Calculated properties

We ran HSE06@PBE on the (010) face of GaAl2PAs2 (Imm2, No. 44) (6.0 Å film) and found that its calculated Eg (direct) is 1.375 eV.
As measured, bulk YNbO4 (C2/c) has a band gap of 4.1 eV (powder, absorption edge and luminescence excitation). When the (010) face of fergusonite yttrium niobate (5.5 Å film) is calculated with PBE, the calculated Eg (direct) is 3.991 eV.
Experiment gives bulk Ga2O3 (α (corundum), R-3c) a smallest direct gap of 5.3 eV. We ran PBEsol on the (0001) face of α-gallium oxide (R-3c, No. 167) (9.0 Å film) and found that its calculated Eg (direct) is 2.929 eV.
Experimentally, bulk Al2O3 (α, R-3c) has a band gap of 8.7 eV (single crystal). When the (100) surface of θ-Al2O3 (C2/m) (5.8 Å film) is calculated with PBEsol, the calculated Eg (direct) is 4.115 eV.
We ran PBE on the (11-20) face of ordered In0.5Ga0.5As0.5Sb0.5 (R3m, No. 160) (8.8 Å film) and found that its calculated Eg (direct) is 0.770 eV.
In the lab, WSSe (alloy, P63/mmc) shows an optical gap of 1.77 eV (1 layer, micro-photoluminescence peak). We ran PBE0@PBE on a sheet of 2H-WSSe (P63mc) (3 layers) and found that its calculated Eg (direct) is 1.732 eV.
When a sheet of Ge2Sc2Se5 (P-3m1) (2 layers) is calculated with HSE06, the calculated Eg (direct) is 1.279 eV.
When Sn2BiSb3Te8 (Pm) is calculated with rev-vdW-DF2, the calculated Eg (direct) is 0.151 eV.
In the lab, GaSe (P63mc) shows a band gap of 3.5 eV (film, 1 layer, 77 K, scanning tunnelling spectroscopy). When a two-dimensional structure of δ-gallium selenide (P6_3mc, No. 186) (1 layer) is calculated with HSE06@PBE, the calculated Eg (direct) is 3.002 eV.
Experiment gives bulk In2O3 (bixbyite, Ia-3) a band gap of 2.9 eV. We ran HSE06@PBE on the (100) face of indium oxide (In2O3) (C2/m, No. 12) (5.8 Å film) and found that its calculated Eg (direct) is 2.086 eV.
When the (11-20) face of B2NP (R3m, No. 160) (8.7 Å film) is calculated with vdW-DF2, the calculated Eg (direct) is 1.398 eV.
Experiment gives BN (hexagonal (layered), P63/mmc) a smallest direct gap of 6.42 eV (film, 300 K, photocurrent excitation spectroscopy). When a two-dimensional structure of boron nitride (BN) (P-6m2, No. 187) (1 layer) is calculated with LDA (VWN), the calculated Eg (direct) is 4.546 eV.
When the (11-20) surface of NaSnP (P63mc) (7.7 Å film) is calculated with PBE, the calculated Eg (direct) is 1.089 eV.
Measurements on La2O3 (C-form, Ia-3) find an optical gap of 5.6 eV (film, onset of strong absorption, UV absorption edge). When the (0001) face of hexagonal lanthanum oxide (12.1 Å film) is calculated with PBE, the calculated Eg (direct) is 4.154 eV.
We ran r2SCAN+D3(BJ) on the (110) face of LaSO (Cmce, No. 64) (5.4 Å film) and found that its calculated Eg (direct) is 2.510 eV.
When the (010) face of ordered Sn0.5Ge0.5S (Cm, No. 8) (3.9 Å film) is calculated with LDA, the calculated Eg (direct) is 1.428 eV.
When bulk LuVO4 (I41/amd) is measured, the band gap is 3.8 eV (single crystal). We ran r²SCAN on the (001) face of scheelite-type lutetium orthovanadate (11.0 Å film) and found that its calculated Eg (direct) is 2.897 eV.
When bulk SnO2 (rutile, P42/mnm) is measured, the band gap is 3.7 eV. We ran HSE06@PBE on the (100) face of anatase-type tin dioxide (4.0 Å film) and found that its calculated Eg (direct) is 3.633 eV.
We ran PBEsol on ordered ZnS0.2Se0.4Te0.4 (R3m, No. 160) and found that its calculated Eg (direct) is 0.354 eV.
We ran r²SCAN on a sheet of W2SeTe3 (Pm) (1 layer) (remark: doubtful: the gap is so narrow that the bands may be crossed or inverted) and found that its calculated Eg (direct) is 0.184 eV.
We ran RPBE on ordered Ge0.5Si0.5O2 (P2_1/c, No. 14) and found that its calculated Eg (direct) is 2.797 eV.
When the (100) face of titanium orthosilicate (TiSiO4) (Cmmm, No. 65) (15.7 Å film) is calculated with PBE, the calculated Eg (direct) is 0.910 eV.
Experiment gives bulk C (diamond, Fd-3m) a smallest direct gap of 7.3 eV (298 K). When the (111) face of diamond (carbon) (6.2 Å film, hydrogen-capped) is calculated with HSE06@PBE, the calculated Eg (direct) is 3.671 eV.
Experiment gives bulk ZnSe (F-43m) a band gap of 2.82 eV. When the (110) face of zinc-blende ZnSe (F-43m, No. 216) (11.9 Å film) is calculated with HSE06@PBE, the calculated Eg (direct) is 2.742 eV.
We ran PBE0@PBE on the (100) face of Si2CN4 (Aea2, No. 41) (8.3 Å film) and found that its calculated Eg (direct) is 5.848 eV.
We ran PBE on the (010) face of In2AlAs2Sb (Imm2, No. 44) (8.7 Å film) and found that its calculated Eg (direct) is 0.753 eV.
We ran PW91 on the (11-20) face of Al2NP (P3m1, No. 156) (5.2 Å film) and found that its calculated Eg (direct) is 1.646 eV.
When the (11-20) face of LiCuClBr (P3m1, No. 156) (5.8 Å film) is calculated with PBE, the calculated Eg (direct) is 2.623 eV.
When the (110) face of schiavinatoite (BNbO4) (8.8 Å film) is calculated with HSE06@PBE, the calculated Eg (direct) is 4.784 eV.
When Mg4SeTe3 (Cm) is calculated with LDA, the calculated Eg (direct) is 1.901 eV.
When the (110) face of CsTlClI (P4mm, No. 99) (13.7 Å film) is calculated with LDA, the calculated Eg (direct) is 2.858 eV.
We ran HSE06@PBE on the (11-20) surface of SnSi3 (R3m) (6.1 Å film, hydrogen-capped) and found that its calculated Eg (direct) is 2.072 eV.